Task: estimate the RS-DDH+SOC result for SrBi2O4 [C2/m] (+2% uniaxial strain along [001], other dimensions held).
Answer: calculated minimum direct band gap 4.218 eV

Q: What does MS-B86bl give for CsZnI3 [Cmc21] (under 1.5 GPa pressure)?
A: The calculated minimum direct band gap is 3.322 eV.

Q: What does B3LYP give for ordered CaSn0.5Ge0.5S2 [P2/m] (at the lattice parameters of Ca2SnGeSe4)?
A: The calculated minimum direct band gap is 2.407 eV.

Task: estimate the DD-r2SCANH result for tetradymite-type Bi2Te2Se.
Answer: calculated minimum direct band gap 0.699 eV
In the lab, it shows a band gap of 0.3 eV (n-type).

Q: What does HSE06 give for BeAl2Te3Se [P1] (+3% uniaxial strain along [100])?
A: The calculated minimum direct band gap is 2.451 eV.

Q: What does HSE06 give for Ba3Sr3As4P2 [P-62m]?
A: The calculated minimum direct band gap is 1.336 eV.

Task: estimate the GW (G0W0 from r2SCAN) result for orthorhombic barium disilicide [Pnma] (-1.6% biaxial strain parallel to (010)).
Answer: calculated minimum direct band gap 1.422 eV
When BaSi2 (Pnma) is measured, the smallest direct gap is 1.39 eV (film, 500 nm, 295 K, direct absorption edge from photocurrent spectrum).

Task: estimate the MS-PBEl result for YScV2O8 [I-4] (+1.5% biaxial strain parallel to (001)).
Answer: calculated minimum direct band gap 2.777 eV

Task: estimate the HSE06+D3(BJ) result for ZrSn2Se6 [C2/m] (remark: doubtful).
Answer: calculated minimum direct band gap 0.867 eV

Task: estimate the r2SCAN+D3(BJ) result for barium hexafluorotitanate [Cmme].
Answer: calculated minimum direct band gap 4.571 eV

Task: estimate the PBEsol result for ZnSc2SeS3 [Cm].
Answer: calculated minimum direct band gap 2.205 eV

Q: What does DD-r2SCANH give for magnesium selenide [P42/mnm] (applied [001]–[110] shear of +1.12%)?
A: The calculated minimum direct band gap is 4.486 eV.
Measurements on unstrained MgSe (zinc blende, F-43m) find a band gap of 4.05 eV (300 K).

Q: What does DSH give for K2TlCl3 [Immm]?
A: The calculated minimum direct band gap is 6.642 eV.

Q: What does HSE12 give for YAgSe2 [C2/m] (+0.5% biaxial strain in the (010) plane)?
A: The calculated minimum direct band gap is 2.977 eV.

Task: estimate the GW (G0W0 from PBEsol) result for RbK3Zn2As2H2 [Pm] (-1.2% uniaxial strain along [001]).
Answer: calculated minimum direct band gap 2.684 eV

Q: What does DD-r2SCANH give for ordered Hf0.5Zr0.5O2 [Pmn21] (uniaxial strain ∥ [100]: +1.5%)?
A: The calculated minimum direct band gap is 5.350 eV.

Task: estimate the r2SCAN result for Li2ZnSnSe2Te2 [C2].
Answer: calculated minimum direct band gap 1.213 eV

Task: estimate the HSE06 result for Ba2CuO2F [R-3m] (+2% (0001) biaxial strain, out-of-plane dimension fixed).
Answer: calculated minimum direct band gap 3.793 eV

Task: estimate the HSE06 result for ordered Cd0.25Zn0.75Te [R3m] (uniaxial strain ∥ [11-20]: +4.5%).
Answer: calculated minimum direct band gap 1.764 eV

Q: What does SCAN give for ordered In0.5Ga0.5I3 [C2]?
A: The calculated minimum direct band gap is 1.608 eV.

Task: estimate the GW (G0W0 from HSE06) result for Be3CdZn2Te6 [P3m1].
Answer: calculated minimum direct band gap 2.678 eV

Task: estimate the evGW@r2SCAN result for TlInSeCl6 [I-4] (-2.4% uniaxial strain along [001]).
Answer: calculated minimum direct band gap 4.612 eV

Task: estimate the r2SCAN-L result for LiSr2NTe [P4/mmm].
Answer: calculated minimum direct band gap 0.325 eV

Task: estimate the DD-r2SCANH result for rhombohedral aluminum carbide (+2% (10-10) biaxial strain, out-of-plane dimension fixed).
Answer: calculated minimum direct band gap 3.093 eV

Q: What does HSE06 give for gallium tantalate [Cmmm] (uniaxial strain ∥ [010]: +3%)?
A: The calculated minimum direct band gap is 3.709 eV, the strain energy per atom is 5.734 meV atom⁻¹ and the uniaxial stress σ (positive in tension) is 5.643 GPa.

Task: estimate the LDA result for Ca5MgSSe5 [Cm].
Answer: calculated minimum direct band gap 2.559 eV

Q: What does DD-PBE0 give for Se4O9 [R-3] (-2% biaxial strain parallel to (0001))?
A: The calculated minimum direct band gap is 3.485 eV.

Task: estimate the HSE06 result for tetragonal PbTiO3 [P4mm] (+3% biaxial strain in the (110) plane).
Answer: calculated minimum direct band gap 4.006 eV, strain energy per atom 11.34 meV atom⁻¹ and mean in-plane stress (negative in compression) 4.814 GPa

Task: estimate the GW (G0W0 from HSE06) result for BeCN2 [I-4m2].
Answer: calculated minimum direct band gap 6.737 eV

Q: What does HSE06 give for Pb6S2SeTe3 [C2/m]?
A: The calculated minimum direct band gap is 1.061 eV.

Q: What does LDA give for KHg2AlS4 [I222]?
A: The calculated minimum direct band gap is 1.570 eV.

Task: estimate the r2SCAN result for Cs2YScS4 [P-3m1].
Answer: calculated minimum direct band gap 2.887 eV